- CaGeMgO4 olivine: r2SCAN + SOC r²SCAN bandgap including SOC 4.45 eV
- C8H20BiCuI5N (P-1): r2SCAN + SOC r²SCAN bandgap including SOC 1.32 eV
- C8H20AlNO (P-1): r2SCAN + SOC r²SCAN bandgap including SOC 5.02 eV
- C18H6Mg3O12 (R-3): r2SCAN + SOC r²SCAN bandgap including SOC 3.54 eV
- CsAlP2TeS6 (C2): r2SCAN + SOC r²SCAN bandgap including SOC 2.24 eV
- CsHO3Se (P-1): r2SCAN + SOC r²SCAN bandgap including SOC 4.73 eV
- K3Pb2PaS6 (C2/m): r2SCAN + SOC r²SCAN bandgap including SOC 1.68 eV
- As2Se2S (R-3m): r2SCAN + SOC r²SCAN bandgap including SOC 0.56 eV [expt.: As2Se2S (amorphous): optical gap 1.62 eV (298 K, photon energy where absorption coefficient is about 8 cm-1, optical transmission)]
- C4H14Cl2N2O (C2/c): r2SCAN + SOC r²SCAN bandgap including SOC 5.94 eV
- SrZn2N2 (P-3m1): r2SCAN + SOC r²SCAN bandgap including SOC 0.94 eV [expt.: band gap 1.6 eV (powder)]
- Ag2PbP2O7 (P-1): r2SCAN + SOC r²SCAN bandgap including SOC 2.70 eV
- AsCuO4 (C2/m): r2SCAN + SOC r²SCAN bandgap including SOC 0.83 eV
- CdH9K3Mg2 (P-3m1): r2SCAN + SOC r²SCAN bandgap including SOC 1.63 eV
- Ba2BeO3 (Cmce): r2SCAN + SOC r²SCAN bandgap including SOC 3.35 eV
- C4H5AgN4S2 (P-1): r2SCAN + SOC r²SCAN bandgap including SOC 3.29 eV
- Bi2Cl8Te7 (P-1): r2SCAN + SOC r²SCAN bandgap including SOC 0.66 eV